Within isotropic Eliashberg theory in r2SCAN, SrSi2 (P6_3/mmc, hexagonal) (spin-orbit: if heavy) is found to have a superconducting Tc within the isotropic approximation to Eliashberg theory of 0.5 K. In experiments on SrSi2 (I41/amd), the superconducting temperature is 3.1 K.

Within r2SCAN meta-GGA, Ti3SiN2 (P6_3/mmc, hexagonal) is found to have a volume of 11 Å3/atom.

Within r2SCAN meta-GGA, BeCdZn2P4 (Pc, monoclinic) is found to have a computed smallest direct gap of 1.29 eV.

MgBeSe2 (P-4m2, tetragonal) (temperature: 300) was studied in r2SCAN+rVV10, where its r2SCAN-BTE phonon thermal conductivity at 300 K, maximised over all directions equals 27.63 W/m·K, its lattice contribution to the thermal conductivity at 300 K (directional average, single isotope per element, r2SCAN + BTE) equals 27.82 W/m·K, its 4ph scattering rate Γ_4ph normalised by the total rate for heat-carrying modes at 300 K (BTE with r2SCAN force constants) equals 8.0 %, its thermal-conductivity-weighted median phonon mean free path at 300 K from r2SCAN BTE calculations equals 87.5 nm, its κL along a at 300 K (BTE, r2SCAN) equals 27.63 W/m·K and its κL along b at 300 K (r2SCAN, phonon BTE) equals 27.63 W/m·K.

KZn4ScO6 (R-3m, rhombohedral) was studied in r2SCAN meta-GGA, where its bulk modulus B equals 131 GPa.

VO (P6_3/mmc, hexagonal) (gap: HSE06, wavelength: 589, thickness: 500) was studied in r2SCAN+U, where its computed Kane energy at the minimum direct band gap equals 0.00 eV.

Within r2SCAN+rVV10, Sc2SnSbTe2 (P-4m2) is found to have a shear modulus of 36 GPa and an E of 91 GPa.

Within harmonic phonons in HSE06 (as a correction to r2SCAN's), Cu2ZnGeTeS3 (Cm, monoclinic) is found to have a HSE06 mean phonon frequency ⟨ω⟩ of 186 cm⁻¹, a ZPE (HSE06) of 34.6 meV atom⁻¹, a lowest phonon frequency at cell-doubling wavevectors (HSE06, negative if imaginary) of 51 cm⁻¹, a phonon ω_max (HSE06) of 384 cm⁻¹, a HSE06-calculated mean force constant of the copper sublattice of 60 N/m and a HSE06 Cu-projected mean phonon frequency of 114 cm⁻¹.

ordered Ga0.25Al0.75N (P3m1, trigonal) was studied in HSE06 hybrid DFT, where its computed band gap equals 4.7 eV. Experimentally, Ga0.25Al0.75N (alloy, P63mc) has a band gap of 5.2 eV (film, doped, 295 K, photoluminescence).

Within r2SCAN meta-GGA, the (11-1) facet of Ni3Pt7 (C2/m, monoclinic) is found to have a γ_surf of 2.0 J/m².

Within r2SCAN meta-GGA, La6(B3O9)(BO3)3 (Pm) is found to have a bulk modulus B of 119 GPa.

Bi2O2S (Pnnm, orthorhombic) was studied in HSE06 hybrid DFT, where its computed smallest direct gap equals 2.04 eV.

Within r2SCAN+rVV10, the (310) facet of TiNb2 (P2_1/m, monoclinic) is found to have a γ_surf of 2.4 J/m².

Within HSE06 hybrid DFT, double perovskite Ba2MgTeO6 is found to have a formation energy from the elements of -2.3 eV per atom.

Within r2SCAN meta-GGA, Ho6Ni2Ga (Immm, orthorhombic) (remark: 4f levels left out) is found to have a computed band gap of 0.0 eV.

Within r2SCAN+rVV10, Sr2BiCoTi2O9 (P-3m1, trigonal) is found to have a formation energy from the elements of -2.7 eV per atom.

PtTl2 (I4/mcm, tetragonal) was studied in r2SCAN meta-GGA, where its density ρ equals 14.80 g cm⁻³, its ΔE vs. competing phases equals 25 meV atom⁻¹, its energy of cohesion equals 3.39 eV per atom and its D(EF) equals 0.363 per eV per atom.

The (100) facet of Th3P4-type Hf3N4 was studied in r2SCAN meta-GGA (remark: may be polar), where its γ_surf equals 2.1 J/m².

SrAl2C2 (P-3m1, trigonal) was studied in r2SCAN meta-GGA, where its bulk modulus B equals 122 GPa.

GdZnPO (R-3m) was studied in r2SCAN meta-GGA (remark: without scattering by spins), where its κL along a at 300 K (BTE, r2SCAN) equals 9.87 W/m·K, its κL along b at 300 K (r2SCAN, phonon BTE) equals 9.87 W/m·K, its κph ∥ c (300 K, BTE, r2SCAN) equals 5.02 W/m·K, its lattice contribution to the thermal conductivity at 300 K (directional average, single isotope per element, r2SCAN + BTE) equals 8.45 W/m·K and its r2SCAN-BTE phonon thermal conductivity at 300 K, maximised over all directions equals 9.87 W/m·K.

Y2GaSiI2 (P3m1) was studied in r2SCAN meta-GGA, where its magnetization M equals 0.0 μB/atom.

Within r2SCANh, CsCdP7 (R3, rhombohedral) (remark: without LO-TO splitting) is found to have a highest phonon wavenumber at q = 0 (without LO–TO splitting) of 474 cm⁻¹.

Within r2SCAN+U, Cu2Pd2O3 (I4_1/amd, tetragonal) (temperature: 300) is found to have a r2SCAN+U Boltzmann-transport lattice thermal conductivity κl along the highest-κ direction at 300 K of 17.00 W/m·K, an average κL at 300 K without isotope scattering (r2SCAN+U, phonon BTE) of 16.85 W/m·K, a four-phonon contribution to the total scattering rate of heat-carrying phonons at 300 K (BTE, r2SCAN+U) of 17.4 %, a phonon mean free path at 50% cumulative lattice thermal conductivity at 300 K (BTE, r2SCAN+U) of 50.7 nm, an a-axis lattice thermal conductivity κ_lat at 300 K (r2SCAN+U, phonon BTE) of 17.00 W/m·K and a r2SCAN+U phonon thermal conductivity in the b direction at 300 K from the Boltzmann transport equation of 17.00 W/m·K.

Within r2SCAN+rVV10, Ho3AsSeS (P3m1, trigonal) is found to have a formation energy from the elements of -2.1 eV per atom.